crystal; space group; system; theory; remark; result; experiment
rock-salt TiC; -; +0.5% uniaxial deformation along [110]; MS-B86bl; -; "DOS near EF (about ±0.2 eV) 0.134 states/eV per atom; total energy per atom referenced to zero strain 0.277 meV per atom; uniaxial normal stress (compression negative) 2.128 GPa"; -
tetragonal La2Cr4Si3GeC2; No. 107; -; r²SCAN; -; formation energy per atom -0.43 eV atom⁻¹; -
tetragonal Na3TaSe4; No. 121; under an applied pressure of 3 GPa; PBEsol; without LO-TO splitting; highest-frequency Γ mode without LO–TO splitting 290 1/cm; -
rhombohedral CaPdAuZn; No. 160; -; WC; -; computed electronic band gap 0.00 eV; -
Cu3Au-type Mn3Ge; -; -; r²SCAN; -; total magnetic moment per atom 2.34 μ_B/atom; Mn3Ge (D0_22, I4/mmm): saturation moment per atom = 0.23 μB (298 K, composition Mn3.4Ge)
orthorhombic Mg5S3SeTe; No. 44; -; r²SCAN; -; "cell parameter a 4.176 Å; unit-cell parameter b 4.176 Å; c lattice constant 29.07 Å; crystallographic density Dx 2.779 g/cc; average distance from each atom to its closest neighbor 2.513 Å; shortest Te–neighbor distance in the first coordination shell 2.736 Å"; -
fluorite-type SrCl2; No. 225; -; PET-MAD-S 1.6 (machine-learned potential); -; atomic volume 28.5 Å³/atom; volume = 28.23 Å³/atom (diffraction)
Mo2CuNi; Pmm2; -; PBEsol; -; "DOS near EF (about ±0.2 eV) 0.821 states/eV per atom; mean Fermi velocity ⟨vF⟩ 3.008 10⁵ m/s; orientationally averaged unscreened plasma frequency 4.790 eV; direction-averaged ρλ 9.497 10⁻¹⁶ Ω m²"; -
monoclinic Sc3HF2Br3I3; No. 8; -; rVV10; -; formation energy per atom -2.09 eV atom⁻¹; -
monoclinic BaPbTi3O8; No. 8; -; DD-r2SCANH; -; computed electronic band gap 4.31 eV; -
orthorhombic tridymite (SiO2); C2221; -1% biaxial strain in the (100) plane; PET-OMAD-S+D3(BJ) (machine-learned potential); -; "total energy per atom referenced to zero strain 0.793 meV per atom; avg. in-plane stress (+ = tension) -0.892 GPa"; -
BeZnTe2; Pmc21; -; r²SCAN; -; atomic volume 25.5 Å³/atom; -
TiSiC2; P3m1; at 9 GPa; PBEsol; without LO-TO splitting; highest-frequency Γ mode without LO–TO splitting 773 1/cm; -
monoclinic PbC2O4; No. 15; fixed SnC2O4 cell; rVV10; -; lowest Γ-point phonon frequency excluding acoustic modes (imaginary reported as negative) 64.25 1/cm; -
HfZr2C2; R-3m; on the lattice of HfTi2C2; r²SCAN; -; ρλ along the c-axis 25.20 10⁻¹⁶ Ω m²; -
cubic CaAgRhH6; No. 216; +1.5% uniaxial deformation along [001]; vdW-DF2; -; atomic volume 10.6 Å³/atom; -
monoclinic InAl7N5AsP2; No. 6; -2% uniaxial deformation along [010]; r²SCAN; without LO-TO splitting; highest-frequency Γ mode without LO–TO splitting 727 1/cm; -
IrRhAgGa; F-43m; -; optB86b-vdW; -; "DOS near EF (about ±0.2 eV) 1.018 states/eV per atom; mean Fermi velocity ⟨vF⟩ 3.557 10⁵ m/s"; -
HfV2Rh9; P-3m1; +0.8% biaxial strain in the (0001) plane; PBEsol; -; "DOS near EF (about ±0.4 eV) 0.738 states/eV per atom; total energy per atom referenced to zero strain 3.246 meV per atom; avg. in-plane stress (+ = tension) 4.603 GPa"; -
orthorhombic In5PAs2Sb2; No. 44; -; r²SCAN; without LO-TO splitting; highest-frequency Γ mode without LO–TO splitting 307 1/cm; -
tetragonal ordered Ge0.5Si0.5C; No. 115; -; TM; -; atomic volume 11.0 Å³/atom; -
tetragonal Ba2PdH4; No. 139; -; PBEsol; doubtful; directionally averaged hole effective mass (harmonic mean) 2.653 m0; -
tetragonal ThSiSe; No. 139; shear strain of +1.5% between the [110] and [001] directions; r²SCAN; -; "DOS near EF (about ±0.2 eV) 0.110 states/eV per atom; total energy per atom referenced to zero strain 1.010 meV per atom; τ_shear 0.911 GPa"; -
trigonal AgIn2SnBi; No. 156; -; HSE06; -; lowest Γ-point phonon frequency excluding acoustic modes (imaginary reported as negative) 54.66 1/cm; -